First-principles data

HISS run on tetragonal NbVF6 (space group I4/mmm, tetragonal) finished: highest spin magnetic moment among all atomic sites = 2.445 Bohr magnetons
LDA run on Cs2NaFeCl6 double perovskite (space group Fm-3m) finished: highest spin magnetic moment among all atomic sites = 3.881 Bohr magnetons; vs experiment: ordered moment 3.4 μB (for Fe, 1.5 K, neutron powder diffraction)
r2SCAN run on rhombohedral NaLi2MoF6 (space group R-3, rhombohedral), -3% uniaxial strain along [0001] finished: highest spin magnetic moment among all atomic sites = 1.985 Bohr magnetons, energy relative to the unstrained structure = 2.513 meV per atom, uniaxial stress (tension positive) = -2.115 GPa
PBE0 run on trigonal KFeO6Cl (space group P312, trigonal) finished: highest spin magnetic moment among all atomic sites = 1.818 Bohr magnetons
HSE06 run on tetragonal MoFe2AlN (space group P4/mmm, tetragonal) (remark: doubtful) finished: highest spin magnetic moment among all atomic sites = 2.501 Bohr magnetons
HISS run on trigonal V2ZrS5Te (space group P3m1, trigonal) finished: highest spin magnetic moment among all atomic sites = 1.426 Bohr magnetons
AM05+U run on monoclinic Gd3RbNa2S6 (space group C2/m, monoclinic) finished: highest spin magnetic moment among all atomic sites = 6.880 Bohr magnetons
rVV10 run on monoclinic Mn4S3Te (space group Cm, monoclinic), on the lattice of Cd4S3Te finished: highest spin magnetic moment among all atomic sites = 4.434 Bohr magnetons